We ran HSE on the copper hafnium telluride Cu2HfTe3 in C2/m ([100] axis strained uniaxially by -2.4%) and found that its unit-cell edge length a is 19.89 Å, its cell length b is 4.108 Å, its c is 7.319 Å, its density is 7.702 g cm⁻³, its average nearest-neighbour interatomic distance is 2.622 Å and its shortest Te–neighbor distance in the first coordination shell is 2.594 Å. When Cu2HfTe3 (C2/m) is measured, a = 20.188, b = 4.054, c = 7.216 Å (crystal structure determination, on the paper's own axes).
We ran BEEF-vdW on NbRu2Ni in P4/mmm and found that its computed energy gap is 0.00 eV.